DFT results

* Ni3Cu (Imm2): EAM (force field) cell volume per atom 11.2 Å^3/atom
* Hf1 Te4 Ti1 (C2/m, #12): r²SCAN+D3(BJ) cell volume per atom 28.9 Å^3/atom
* Fe1 Ge2 La2 Ru1 (P2_1/m, #11), 2 + 2 superlattice: PBEsol cell volume per atom 20.6 Å^3/atom
* MgAsP (I212121), 1 + 1 superlattice: HSE06 cell volume per atom 22.6 Å^3/atom
* MoSi2-type Au2Al (I4/mmm): PBEsol cell volume per atom 16.1 Å^3/atom
* Ca2 Cu3 Ga1 (R-3m, #166): PET-OMat-S (machine-learned potential) cell volume per atom 18.3 Å^3/atom
* Ga1 Mo3 Rh1 V3 (R-3, #148), 2 + 2 superlattice: TM cell volume per atom 14.3 Å^3/atom
* Nb2Co3Ru (R-3m): PBEsol cell volume per atom 12.9 Å^3/atom
* anatase (titanium dioxide): PBEsol cell volume per atom 11.3 Å^3/atom; vs experiment: volume = 11.36 Å³/atom (diffraction)
* Co2Al2SiGe (P4mm), 1 + 1 superlattice: SOGGA11 (remark: doubtful) cell volume per atom 14.3 Å^3/atom
* Al2 Bi1 Ga1 O6 (R3, #146), 1 + 1 superlattice: r2SCAN cell volume per atom 10.2 Å^3/atom
* Pb1 Rh5 (Cmmm, #65): r2SCAN cell volume per atom 15.2 Å^3/atom
* GdYAl4 (F-43m), 1 + 1 superlattice: PBEsol cell volume per atom 19.9 Å^3/atom
* La2CoNiCu2Si4 (P4mm), 1 + 1 superlattice: PBEsol cell volume per atom 16.1 Å^3/atom
* 3R-copper aluminum oxide: BLYP cell volume per atom 10.6 Å^3/atom; vs experiment: volume = 10.04 Å³/atom (diffraction)
* ε-Ag3Sn (Pmmn): r2SCAN cell volume per atom 18.8 Å^3/atom; vs experiment: volume = 18.49 Å³/atom (diffraction)
* Cu2 Ni2 Rh1 Ti1 (P-4m2, #115), 2 + 2 superlattice: PBEsol cell volume per atom 12.0 Å^3/atom
* Nb1 O8 Ta1 Y2 (P2/c, #13), 2 + 2 superlattice: PBEsol cell volume per atom 12.1 Å^3/atom
* Ni3 Pt3 Ti4 (Amm2, #38), 1 + 1 superlattice: EAM (force field) cell volume per atom 14.6 Å^3/atom
* Ge1 Ir2 P2 Si1 (Pm, #6), 2 + 2 superlattice: PET-OMAD-S (machine-learned potential) cell volume per atom 15.3 Å^3/atom
* C2 In1 Mn1 Mo3 Sn1 (P3m1, #156), 1 + 1 superlattice: PET-OMat-S (machine-learned potential) cell volume per atom 14.2 Å^3/atom
* Ga4 La1 Pt4 Y1 (P4mm, #99), 1 + 1 superlattice: PBEsol cell volume per atom 18.5 Å^3/atom
* Ta1 Ti1 W2 (Pmma, #51), 4 + 4 superlattice: EAM (force field) cell volume per atom 16.7 Å^3/atom
* Co6 Ni1 Pt1 (P4/mmm, #123), 1 + 1 superlattice: r2SCAN cell volume per atom 11.5 Å^3/atom
* Co3 Ge2 Pt1 Si2 Zr2 (Pm, #6), 2 + 2 superlattice: HISS cell volume per atom 14.1 Å^3/atom
* Ge1 S2 Sn1 (Pmc2_1, #26), 1 + 1 superlattice: rev-vdW-DF2 cell volume per atom 22.7 Å^3/atom
* CdHgSeS (R-3m), 2 + 2 superlattice: PBEsol cell volume per atom 21.3 Å^3/atom
* CsBiTe2 (R3m): r2SCAN cell volume per atom 41.6 Å^3/atom
* Al1 Mo1 Nb1 W1 (P4/mmm, #123), 1 + 1 superlattice: r2SCAN cell volume per atom 16.0 Å^3/atom
* In1 Pt1 Ti1 (P6_3/mmc, #194): r2SCAN cell volume per atom 17.4 Å^3/atom
* Co2 Hf1 Si2 (I4/mmm, #139): BEEF-vdW cell volume per atom 13.4 Å^3/atom
* Fe6SiGe (Pm-3), 1 + 1 superlattice: LDA cell volume per atom 10.8 Å^3/atom